Al2PAs in Cc by HSEsol → calculated band gap 2.06 eV
ZnSn4SeTe4 in No. 107 by PBE → calculated band gap 0.00 eV
HfZrTiN3 in No. 44, +1.6% isotropic strain within the (001) plane by PBE → calculated band gap 0.00 eV
WMoSe4, sheet, +2.4% uniaxial strain in its plane, at right angles to a shortest lattice vector by HSE06 → calculated band gap 1.98 eV
Cr3SiO8 in No. 47 by PBEsol → calculated band gap 0.00 eV
SnMgO2 in No. 74, biaxially strained by +3% in the (001) plane, cell otherwise fixed by vdW-DF-C09 → calculated band gap 1.48 eV
Sn2GeSe6 in P-31m, +2.4% biaxial strain in the (0001) plane by PBEsol+D3 → calculated band gap 0.19 eV
alpha-LiGaO2, uniaxial strain ε = -1% along [0001] by PW91 → calculated band gap 3.65 eV [measured: unstrained LiGaO2 (Pna21): band gap 5.2 eV]
PdNi6AgIn4 in No. 25 by PBEsol → calculated band gap 0.00 eV
ordered Cd0.4Zn0.6S0.8Se0.2 in No. 160 by HSE06 → calculated band gap 2.35 eV
ordered In0.6Ga0.4P0.4As0.6 in No. 160 by PBE0 → calculated band gap 1.44 eV
W2MoS4Se2 in No. 8 by HSE06@PBE → calculated band gap 1.34 eV
CaF2 in Fm-3m, +2% biaxial strain in the (001) plane by PBE0@PBE → calculated band gap 10.00 eV [measured: unstrained CaF2 (fluorite, Fm-3m): band gap 12.0 eV]
ordered CdSe0.5Te0.5 in No. 115 by GLLB-SC → calculated band gap 1.14 eV
TaCoSi2 in Pmmm by r2SCAN → calculated band gap 0.00 eV
Au7Ag in No. 47, uniaxial strain ε = +1.5% along [001] by PBEsol → calculated band gap 0.00 eV
In3SbP2 in No. 119, -0.5% isotropic strain within the (110) plane by r2SCAN → calculated band gap 0.33 eV
GaAlAsBi in No. 24, -2% isotropic strain within the (001) plane by PBE0 → calculated band gap 1.33 eV
ordered MgS0.2Te0.8 in No. 160 by PBEsol0 → calculated band gap 3.28 eV
WMoO6 in Amm2, +3.6% shear strain between [100] and [010] by GW (G₀W₀@PBE) → calculated band gap 2.32 eV
ordered Al0.5Ga1.5O3 in No. 8 by GW (G₀W₀@PBE) → calculated band gap 4.76 eV [measured: Al0.5Ga1.5O3 (alloy, monoclinic beta, C2/m): band gap 5.15 eV (film, XPS energy loss onset)]
ordered TaWS2.5Se1.5 in No. 8, biaxially strained by +4.5% in the (100) plane, cell otherwise fixed by optB88-vdW → calculated band gap 0.00 eV
ordered Sn0.1Si0.4Ge0.5 in No. 119, -2.4% isotropic strain within the (001) plane by HSE06 (remark: doubtful: the step to a band edge, which was taken from another method's bands, may not hold here) → calculated band gap 0.73 eV
VAlO3 in No. 148, -3% isotropic strain within the (0001) plane by PBEsol → calculated band gap 0.00 eV